First-principles data

When the Ru-Al compound Ru₃Al₂ (P6̄m2, hexagonal) is calculated with DFT (PBEsol), the volume is 15.2 Å3/atom. We ran DFT (PBEsol) on InBNP (P3m1) (remark: without LO-TO splitting) and found that its highest phonon wavenumber at q = 0 (without LO–TO splitting) is 928 cm⁻¹. When ordered CdS₀.₅Se₀.₅ (R3m, rhombohedral) is calculated with PBE+D3, the directional harmonic mean hole mass ⟨1/mh*⟩⁻¹ is 0.205 mₑ. We ran SevenNet-l3i5 (machine-learned potential) on Fe5Co3Ni2 (Cmmm) (+2% biaxial strain in the (001) plane) and found that its strain energy per atom is 4.641 meV per atom and its average in-plane stress (σxx + σyy)/2 (tensile > 0) is 2.953 GPa. We ran DFT (PBE) on a 2D sheet of Fe₂SbCl (remark: doubtful) and found that its WF is 4.92 eV. When w-BN (P6₃mc, hexagonal) (under uniaxial strain of +1% in the [0001] direction) is calculated with PBE0+D4, the calculated minimum vertical band gap is 10.70 eV. In experiments on BN (hexagonal (h-BN), P63/mmc), the smallest direct gap is 6.45 eV (film, doped, 300 K, photocurrent excitation spectroscopy). We ran SCAN on BiSbS3 (Pmc21) and found that its calculated Eg is 1.42 eV. When K₂NaMn₂O₄ (potassium sodium manganese oxide) (Fddd, orthorhombic) is calculated with PBE+U, the maximum spin magnetic moment on a single atom is 4.270 μ_B. When CuPt-ordered InP₀.₅As₀.₅ (under uniaxial strain of +1% in the [0001] direction) is calculated with DFT (PBEsol), the lowest optical-branch frequency at the BZ center (negative for an imaginary mode) is 47.42 cm⁻¹. We ran SevenNet-0+D3(BJ) (machine-learned potential) on a 2D sheet of GaCl₃ (gallium chloride) (remark: without LO-TO splitting) and found that its highest phonon wavenumber at q = 0 (without LO–TO splitting) is 309 cm⁻¹. We ran DFT (PBEsol) on Sc₅AlN₆ (scandium aluminum nitride) (P6̄m2, hexagonal) and found that its bulk modulus K is 174 GPa. When SiO₂ (I4̄, tetragonal) ((110)-plane biaxial strain: +0.75%) is calculated with HSE06@PBE, the calculated minimum vertical band gap is 7.383 eV. When unstrained SiO2 (P42/mnm) is measured, the optical gap is 8.75 eV (single crystal, 290 K, optical absorption threshold).